Calculated properties

compound; symmetry; expt.; theory; atomic volume [Å3/atom]
Cs2LaAgI6; P-3m1; -; DFT-PBEsol; 42.7
HfTiN2; I4_1/amd; -; DFT (LDA); 10.3
ScPd6PbGe; P-6; -; DFT-HSE06; 16.5
LaYO3; R-3; -; DFT-r2SCAN; 16.0
Hf2ZrCoNi2Al3; Amm2; -; DFT-r2SCAN; 15.5
GeTe; P4/m; GeTe (Fm-3m): volume = 26.81 Å³/atom (diffraction); AM05; 32.2
Zr3TaPt2Ge4; Cm; -; DFT-PBEsol; 17.3
LiBaP; P6_3/mmc; -; MACE-MPA-0 (machine-learned potential); 25.5
PdPb4; Ccce; -; DFT-PBEsol; 26.7
BaCaAuO2Cl; P2/m; -; SevenNet-0 (machine-learned potential); 23.4
Ru3PtAl4; R-3m; -; PET-MAD-S 1.6 (machine-learned potential); 13.4
Pt2Cu4Al; Cm; -; DFT-PBEsol; 13.1
Pt5Cu; C2/m; -; SevenNet-l3i5 (machine-learned potential); 15.2
FeIr2Co4; Amm2; -; DFT-PBEsol; 11.6
Rh2Ir3Pt3; C222; -; r2SCAN+SOC; 14.5
YbNi2P2; Fmmm; -; DFT-r2SCAN; 13.7
In2Ga2BAs5; I-4m2; -; DFT-PBEsol; 22.7
PtCo2Ir2Al5; Cm; -; DFT-PBEsol; 12.8
Mn2Co3Ge; P-3m1; -; DFT-PBEsol; 11.2
MgLi2SiSeS3; Cm; -; DFT-PBEsol; 20.5
SrCa2Au3; P4/mmm; -; MACE-MPA-0 (machine-learned potential); 25.6
In5As2Sb3; Cm; -; PET-MAD-S 1.6+D3(BJ) (machine-learned potential); 31.7
ferroelectric LiTaO3; R3c; volume = 10.56 Å³/atom (diffraction); r2SCAN50; 10.2
AgBiSb2Te4; I4/mmm; -; r2SCAN+D3(BJ)-ATM; 30.0